Crystal	Space group	Functional	V/N [A^3/atom]	observed
Ru2Rh	C2/m, monoclinic	DFT (r2SCAN)	13.6	-
Ti8Bi	I4/mmm, tetragonal	DFT (r2SCAN)	18.0	-
KCuCrSe3	P2_1/m, monoclinic	DFT (r2SCAN)	23.2	-
YMg5	P6/mmm	DFT (r2SCAN)	25.0	-
ZrVSi2O7	C2, monoclinic	r2SCAN+U	11.7	-
Ca2CoPt3Si4	P-4m2, tetragonal	DFT (r2SCAN)	16.9	-
Na2CuSbS3	P2_1/c, monoclinic	DFT (r2SCAN)	22.1	-
Cs2CuBr2Cl2	Cmce, orthorhombic	r2SCAN+U+rVV10	32.8	-
CoNi4Pd3	I4/mmm, tetragonal	DFT (r2SCAN)	12.4	-
Cu2As2O7	C2/m, monoclinic	DFT (r2SCAN)	11.7	Cu2As2O7 (C2/c): volume 12.40 Å³/atom (293 K, diffraction)
LaCoNiH6	P-6m2	DFT (r2SCAN)	8.4	-
PdAu2Sn6	C2/m	DFT (r2SCAN)	26.1	-
C7H4Cl4FGaO	P2_1/m, monoclinic	r2SCAN+rVV10	15.5	volume 16.12 Å³/atom (123 K, diffraction)
Y2Ir4CuP3	P-4m2, tetragonal	DFT (r2SCAN)	16.0	-
ScCoNiSi2	I-4m2, tetragonal	DFT (r2SCAN)	13.7	-
LaYScMg	F-43m	DFT (r2SCAN)	29.7	-
Nb4MoSe10	R3m, rhombohedral	r2SCAN+rVV10	22.1	-
Eu3WO6Cl3	P6_3/m, hexagonal	DFT (r2SCAN)	14.9	-
V2CS	P6_3/mmc, hexagonal	DFT (r2SCAN)	11.3	-
Ca2Ag7Al3	P2/m, monoclinic	DFT (r2SCAN)	19.8	-
Gd3AlS6	Cmc2_1, orthorhombic	DFT (r2SCAN)	23.4	-
Gd2Cu(SeO3)4	P2_1/c, monoclinic	r2SCAN+U	14.7	volume 14.70 Å³/atom (diffraction)
HfNbGa2	Amm2	DFT (r2SCAN)	17.4	-
Eu6ReO12	R-3, rhombohedral	DFT (r2SCAN)	14.5	-